Computed values

LiCuNbO4 (space group C2/c); DFT (LDA); magnetic moment: 0.00 μB/atom
PdSeS (space group P-1); hybrid DFT (HSE06); calculated least direct gap: 1.36 eV [experimental value: PdSeS (alloy, Pbca): band gap 0.65 eV]
TiSnF8 (space group P-1); r2SCAN+rVV10; density: 4.16 g/cm³; cohesive energy: 4.67 eV/atom
MgIn2Po4 (space group Imma); r2SCAN+rVV10; formation energy: -0.32 eV/atom